Calculated properties

We ran DFT (PBEsol) on ScBN₂ (space group P3m1, #156) and found that its calculated bandgap energy is 1.9 eV.

When PbO (space group Fm3̄m, #225) is calculated with HSE06@PBE, the calculated bandgap energy is 0.0 eV. Measurements on PbO (phase not stated) find a band gap of 2.8 eV.

When Sb4O4SeTe (space group C2/m) is calculated with DFT (PBE) (remark: doubtful: the gap is so narrow that the bands may be crossed or inverted), the calculated bandgap energy is 0.1 eV.

When GaAlAsSb (space group Pmm2, #25) is calculated with PBE+D3(BJ) (remark: doubtful: the gap is so narrow that the bands may be crossed or inverted), the calculated bandgap energy is 0.1 eV.

When LiAuSb (space group P-43m) is calculated with DFT (PBE), the calculated bandgap energy is 0.0 eV.

We ran HSE06@PBE on HfSnO4 (space group P-4m2) (at 20 GPa) and found that its calculated bandgap energy is 3.7 eV.

We ran r2SCAN meta-GGA on Ga₃N₂P (space group P3m1, #156) ((0001) biaxial strain, ε = -1.2%) and found that its calculated bandgap energy is 0.0 eV.

We ran HSE06 hybrid DFT on InAlN2 (space group P3m1) and found that its calculated bandgap energy is 1.7 eV. Experiment gives Al0.5In0.5N (alloy, wurtzite, P63mc) an optical gap of 2.56 eV (film, sputtered on sapphire, degenerate n-type 10^20-10^21 cm-3, Burstein-Moss shifted).

We ran DFT-LDA on Y₂Zr₂O₅Se₂ (space group I4/mmm, #139) (at 4 gigapascals) and found that its calculated bandgap energy is 1.4 eV.

We ran DFT (PBE) on GeSnO₄ (space group Pmmm, #47) and found that its calculated bandgap energy is 0.5 eV.

We ran DFT (PBE) on Pb₂SeTe (space group Pmc2₁, #26) and found that its calculated bandgap energy is 0.0 eV. Experimentally, PbSe0.5Te0.5 (alloy, Fm-3m) has a band gap of 0.3 eV (300 K, optical gap).

We ran GW (G0W0@PBE) on SnSi₃O₈ (space group P2/m, #10) (ε_[001] = +1.5%, uniaxial) and found that its calculated bandgap energy is 5.3 eV.

When SnCSi₂O₈ (space group C2, #5) (at 4 gigapascals) is calculated with PBE0@PBE, the calculated bandgap energy is 5.6 eV.

We ran GW (G0W0@PBE) on MoSeTe (space group P6₃mc, #186) ((0001) biaxial strain, ε = -1%) and found that its calculated bandgap energy is 0.9 eV.

When YIn₂AlO₆ (space group R3, #146) (ε_[0001] = -0.8%, uniaxial) is calculated with HSE06@PBE, the calculated bandgap energy is 3.9 eV.

When BaCaH4 (space group Pmn21) (on the lattice of SrCaH4) is calculated with r2SCAN meta-GGA, the calculated bandgap energy is 2.5 eV.

When GeSi₃ (space group P3m1, #156) is calculated with B3LYP, the calculated bandgap energy is 2.0 eV.

When Ge₄Bi₃SbTe₁₀ (space group Pm, #6) is calculated with WC (remark: doubtful), the calculated bandgap energy is 0.2 eV.

When Mo₄SSe₇ (space group Pm, #6) (ε_[100] = +2.4%, uniaxial) is calculated with HSE06@PBE, the calculated bandgap energy is 1.1 eV.

When hexagonal InGaO₃ is calculated with GW (G0W0@PBEsol), the calculated bandgap energy is 2.9 eV. Experimentally, InGaO3 (β-Ga2O3 type, C2/m) has a band gap of 3.3 eV (approximate).

When RuAl₃ (space group R3̄m, #166) is calculated with LDA (VWN), the calculated bandgap energy is 0.0 eV.

When Ti₂O₃ (space group R3̄c, #167) (cell parameters taken from V₂O₃) is calculated with PW91, the calculated bandgap energy is 0.0 eV. When unstrained Ti2O3 (corundum, R-3c) is measured, the band gap is 0.1 eV (earlier experiment).

When Ta₂TiC₃ (space group P3̄m1, #164) (ε_[0001] = -3.6%, uniaxial) is calculated with DFT (PBE), the calculated bandgap energy is 0.0 eV.

We ran DFT (PBE) on PtSiCSn (space group P3m1) (on the lattice of PbSiCSn) (remark: doubtful: a control may not isolate what it is meant to, or may not be quite as described) and found that its calculated bandgap energy is 0.0 eV.